With PET-MAD-S 1.6 (machine-learned potential), we obtain for HfZrO4 (Pc) a volume of 11 Å³ per atom.
Calculations on Ge3 Si11 (R3m, no. 160) (uniaxially strained by -0.5% along [0001]) with SevenNet-l3i5 (machine-learned potential) yield a volume of 21 Å³ per atom.
With GGA-PBEsol, we obtain for Ba1 O6 Pb1 Sn2 (P4/mmm, no. 123) (uniaxially strained by +1% along [100]) a volume of 14 Å³ per atom.
Calculations on Au2CuClBr2 (P3m1) with PBE+D3(BJ) yield a volume of 21 Å³ per atom.
With GGA-PBEsol, we obtain for Br1 Cs2 I1 O6 (Cm, no. 8) a volume of 20 Å³ per atom.
With SevenNet-0 (machine-learned potential), we obtain for Ca1 Cu1 Se2 (P4/mmm, no. 123) a volume of 23 Å³ per atom.
Calculations on perovskite RbMnF3 (Pm-3m) with PBE+U yield a volume of 16 Å³ per atom.
Calculations on K1 O1 Rb1 (P4/nmm, no. 129) with MACE-MPA-0 (machine-learned potential) yield a volume of 26 Å³ per atom.
Calculations on C1 Ge3 Si2 (Imm2, no. 44) with LDA yield a volume of 17 Å³ per atom.
With r2SCAN+D3(BJ), we obtain for bismuth monoiodide (P6_3/mmc, no. 194) a volume of 46 Å³ per atom. In the lab, BiI (C2/m) shows a volume of 39.31 Å³/atom (diffraction).
Calculations on Co4 Si7 W4 (I4/mmm, no. 139) with GGA-PBE yield a volume of 12 Å³ per atom.
With GGA-PBEsol, we obtain for Cl1 P1 Sc2 (Fmmm, no. 69) (external pressure of 9 GPa) a volume of 17 Å³ per atom.
With MACE-MPA-0 (machine-learned potential), we obtain for lanthanum lutetium oxide (P3m1, no. 156) a volume of 15 Å³ per atom.
With LDA, we obtain for Au2 Hg1 Sn1 (P-6m2, no. 187) (external pressure of 0.5 GPa) a volume of 22 Å³ per atom.
With PET-MAD-S 1.6 (machine-learned potential), we obtain for wurtzite magnesium telluride (P6_3mc, no. 186) (external pressure of 6 GPa) a volume of 30 Å³ per atom. Experiment gives MgTe (P63mc) at ambient pressure a volume of 32.42 Å³/atom (diffraction).
With optB88-vdW, we obtain for ordered Si0.5Ge0.5 (R3, no. 146) a volume of 20 Å³ per atom.
With rigid-ion Morse (force field), we obtain for Al4 Mg1 O8 Zn1 (Cm, no. 8) a volume of 10 Å³ per atom.
Calculations on SZO (Cmcm, no. 63) (ε_biax = -2.25% in the (001) plane) with GGA-PBEsol yield a volume of 13 Å³ per atom. In the lab, unstrained SrZrO3 (Pnma) shows a volume of 13.79 Å³/atom (diffraction).
Calculations on Pt2Si (I4/mmm) (+2.4% biaxial strain in the (110) plane) with GGA-PBE yield a volume of 16 Å³ per atom. Experiment gives unstrained Pt2Si (I4/mmm) a volume of 15.49 Å³/atom (diffraction).
With GGA-PBE, we obtain for FeCoSi4 (P4/mmm) a volume of 13 Å³ per atom.
With r²SCAN, we obtain for C1 S1 Ta2 (R-3m, no. 166) a volume of 14 Å³ per atom.
With r²SCAN, we obtain for Ba3 S4 Sn1 (Pm-3m, no. 221) a volume of 32 Å³ per atom.
With GGA-PBEsol, we obtain for δ′-NbN (P63/mmc) a volume of 10 Å³ per atom. In the lab, it shows a volume of 10.55 Å³/atom (diffraction).
With PET-MAD-S 1.6+D3(BJ) (machine-learned potential), we obtain for 24R-SiC (R3m) (-0.5% biaxial strain in the (0001) plane) a volume of 10 Å³ per atom. When unstrained SiC (24-layer polytype, R3m) is measured, the volume is 10.37 Å³/atom (diffraction).
With r2SCAN+SOC, we obtain for Hg2ZnTe3 (C2) (+0.5% uniaxial strain along [100]) a volume of 31 Å³ per atom.
Calculations on ordered Sn0.5Si0.5O2 (R-3m, no. 166) with SevenNet-l3i5+D3(BJ) (machine-learned potential) yield a volume of 22 Å³ per atom.
With PET-MAD-S 1.6 (machine-learned potential), we obtain for ordered Cd0.5Zn0.5O (Cm, no. 8) (ε_biax = -1% in the (001) plane) a volume of 14 Å³ per atom.
With GGA-PBE, we obtain for Ir1 Pd1 Si2 (Pmn2_1, no. 31) (ε_biax = -3% in the (001) plane) a volume of 14 Å³ per atom.
Calculations on Ca2 Cu1 O6 Os1 (Fm-3m, no. 225) with MACE-MPA-0 (machine-learned potential) yield a volume of 12 Å³ per atom.
Calculations on titanium monosilicide (Cmmm, no. 65) (ε_biax = -0.5% in the (010) plane) with GGA-PBEsol yield a volume of 14 Å³ per atom.
With PET-OMAD-S (machine-learned potential), we obtain for tetragonal strontium disilicide (ε_biax = -0.75% in the (001) plane) a volume of 22 Å³ per atom. In the lab, unstrained SrSi2 (I41/amd) shows a volume of 22.63 Å³/atom (diffraction).
Calculations on Zn2SeTe (P3m1) with AM05 yield a volume of 26 Å³ per atom.